DFT results

| compound | symmetry | case | theory | volume [Å3/atom] | observed |
|---|---|---|---|---|---|
| PbSn2Si | R3m | - | PET-OMAD-S (machine-learned potential) | 32.0 | - |
| infinite-layer CuCaO2 | - | biaxially strained by +1.6% in the (110) plane | r²SCAN | 11.9 | - |
| silver aluminate | Pna21 | uniaxial strain ∥ [001]: +1.5% | r²SCAN | 12.8 | unstrained AgAlO2 (Pna21): volume 12.73 Å³/atom (diffraction) |
| MgSiSb2 | I-42d | - | PET-OMAD-S (machine-learned potential) | 29.8 | - |
| Hg3NI3 | Pm | - | GGA-PBEsol | 30.2 | - |
| Pd7Ti | Fm-3m | biaxially strained by +3% in the (001) plane | PET-OMat-S (machine-learned potential) | 15.5 | - |
| TlRbSe | R3m | - | MS0 | 38.1 | - |
| Sr3Ba3Se2Te4 | C2 | - | r²SCAN | 38.6 | - |
| Pt2RhSc | P4/mmm | - | GGA-PBEsol | 15.1 | - |
| SnHf2 | I4/mmm | - | GGA-PBEsol | 21.1 | - |
| Ir7V | Fm-3m | - | HSE | 13.8 | - |
| RuTiSi | I4mm | - | optB88-vdW | 14.2 | RuTiSi (Ima2): volume 14.16 Å³/atom (diffraction) |
| Zr2RuVN4 | P3m1 | - | r²SCAN | 10.8 | - |
| AgTeO | P1 | biaxially strained by -2% in the (001) plane | GGA-PBEsol | 19.1 | - |
| NiFe2W | P4/mmm | external pressure of 2.5 GPa | GGA-PBEsol | 11.3 | - |
| Li2PdIn | F-43m | - | PET-OMAD-S (machine-learned potential) | 15.7 | - |